Simulation summary

| crystal | space group | case | functional | remark | result | experimental value |
|---|---|---|---|---|---|---|
| InY$_3$O$_6$ | R$\bar{3}$ | - | G₀W₀@r2SCAN | - | calculated band gap by G0W0 5.76 eV | Y1.5In0.5O3 (alloy, Ia-3): band gap = 4.7 eV (film, UV-vis transmission) |
| CuInSnS4 | P4322 | - | DFT (r2SCAN) | - | electronic permittivity by r2SCAN 8.56 | - |
| FeKPO$_4$ | P2$_1$/c | neutral vacant oxygen site (VO) | r2SCAN+U | - | change of the net moment by a vacancy 0.00 μB | - |
| AgCu$_{18}$Sr$_{17}$P$_{18}$ | C2 | - | hybrid DFT (HSE06) | - | density 4.89 g/cm³; energy above competing phases 15 meV/atom | - |
| As$_2$TeSe$_2$ | C2/m | (4 0 $\bar{1}$)-oriented surface | DFT (r2SCAN) | - | surface energy 0.1 J/m² | - |
| LaPdPt3B | P6/mmm | (0001) surface | RPA, on RPBE's structures | - | adsorption energy of CO in the RPA -1.19 eV | - |
| chalcopyrite MgGeP$_2$ | - | germanium-site gallium (GaGe) | the study of a defect (r2SCAN, against HSE06's band edges) | - | defect's formation energy in mid-gap, under the growth that favours it 0.51 eV | - |
| Al10Ge2O19 | Cmc21 | (010) surface | DFT (r2SCAN) | perhaps lowered by a distortion | surface energy 1.5 J/m² | - |
| Ir$_8$InCu$_8$Sr$_{15}$O$_{48}$ | P1 | - | r2SCAN+U | the magnetic order is undecided | largest atomic moment 1.13 μB; magnetisation 0.00 T; size of the spin polarisation at Fermi level 0.00 %; lead of parallel spins over the best other order -12 meV per magnetic atom | - |
| Zr$_2$Y$_2$N$_3$ | C2/m | - | DFT (r2SCAN) | - | volume 15 Å³ per atom | - |
| InRu$_4$Zr$_3$ | R$\bar{3}$m | - | DFT (r2SCAN) | - | bulk modulus 193 GPa | - |
| quadruple perovskite SrCu3Fe4O12 | Im-3 | - | DFT (r2SCAN) | - | volume 10 Å³ per atom | - |